compound	space group	system	method	V/N [Å³ per atom]	expt.
EuHg<sub>2</sub>	P6/mmm	-	DFT-PBEsol	24.9	volume = 26.42 Å³/atom (diffraction)
In<sub>2</sub>CrO<sub>6</sub>	I-42m	-	DFT-r2SCAN	12.3	-
NbMo2CrN4	P3m1	P3m1 order with 14% unlike pairs	BEEF-vdW	9.9	-
C<sub>2</sub>H<sub>7</sub>N<sub>3</sub>O<sub>2</sub>	P-1	pressurized to 1 GPa	HSE06+D3(BJ)	7.5	C2H7N3O2 (P-1) at ambient pressure: volume = 7.98 Å³/atom (293 K, diffraction)